First-principles data

At the r2SCAN level, 3R beta-cuprous thiocyanate shows a mean linear CTE at 300 K of 13.6 10⁻⁶/K, a direction-averaged linear thermal expansivity at 300 K from a full quasi-harmonic calculation of 14.8 10⁻⁶/K, a mode-averaged Grüneisen parameter ⟨γ⟩ at T = 300 K of 0.94, an isochoric temperature derivative of pressure at 300 K of 1.8 MPa/K, a relative volume increase due to zero-point motion of 0.72 % of volume and a 300 K volume of 17.22 Å³ per atom. Experiment gives CuSCN (Pbca) a volume of 16.53 Å³/atom (diffraction). According to r2SCAN, Na$_{3}$FeS$_{3}$ (P2$_{1}$/c) (remark: without LO-TO splitting) has a highest-frequency Γ mode without LO–TO splitting of 385 cm⁻¹. At the HSE06+SOC level, hole-type charge carriers in In$_{2}$Sn$_{2}$O$_{7}$ (Fd-3m) shows a Seebeck coefficient S at T = 600 K and doping concentration 1e+18 cm⁻³ of 746 μV/K, a Seebeck coefficient S at T = 600 K and doping concentration 1e+19 cm⁻³ of 548 μV/K, a Seebeck coefficient S at T = 600 K and doping concentration 1e+20 cm⁻³ of 351 μV/K and a Seebeck coefficient S at T = 600 K and doping concentration 1e+21 cm⁻³ of 164 μV/K. At the r2SCAN level, magnesium hexafluorostannate (R-3) shows a volume per atom of 13.4 Å³ per atom. According to PBEsol+U, Cu3GeO4 (Pmn21) has a static dielectric constant ε$_{0}$ of 14.5. At the r2SCAN and r2SCAN+rVV10 level, Ag$_{2}$CdSiTeSe$_{3}$ (Cm) (remark: signs depend on the cell's orientation) shows a bare electronic contribution to r$_{13}$ of -3.19 pm/V, a bare electronic contribution to r$_{51}$ of -3.16 pm/V, a bare electronic contribution to r$_{11}$ of -2.08 pm/V, a bare electronic contribution to r$_{23}$ of 0.85 pm/V, a bare electronic contribution to r$_{42}$ of 0.83 pm/V and a bare electronic contribution to r$_{53}$ of -1.70 pm/V. According to r2SCAN+rVV10, Mn3Si2Te6 (P-31c) (at 600 K) has a grain-interior phonon thermal conductivity parallel to a at 100 nm grain size of 0.73 W/mK, a b-axis lattice thermal conductivity of a single 100 nm grain of 0.73 W/mK and an intragranular κ$_{lat}$ along the c axis (grain size 100 nm) of 0.51 W/mK. According to r2SCAN, AgMg$_{2}$F$_{5}$ (Cmcm) (T = 300 K) has a cubic anharmonic force as a percentage of the harmonic force at classical thermal displacements of 21, a 4ph percentage of the scattering rate of heat-carrying modes of 15 and an off-diagonal contribution to lattice thermal conductivity in percent of 18. According to r2SCAN+rVV10, Cs4Au2BiSb (Amm2) (at 300 K) has a lattice thermal conductivity κ$_{L}$ in the a direction of 0.35 W/mK, a κ$_{lat}$ (b axis) of 0.48 W/mK and a c-axis lattice thermal conductivity of 0.33 W/mK. According to r2SCAN, BaPdF$_{4}$ (I4/mcm) (T = 300 K) has a lattice thermal conductivity κ$_{L}$ in the a direction of 2.3 W/mK, a κ$_{lat}$ (b axis) of 2.3 W/mK and a c-axis lattice thermal conductivity of 3.2 W/mK. At the r2SCAN level, Y$_{3}$MgRh$_{3}$Zn$_{2}$ (Amm2) shows a critical temperature T$_{c}$ (Coulomb pseudopotential μ* = 0.10) of 0.29 K and a critical temperature T$_{c}$ (Coulomb pseudopotential μ* = 0.16) of 0.00 K. According to r2SCAN+U, CaMgNiF6 (P-31c) has a magnetic moment of 0.22 μ_B/atom.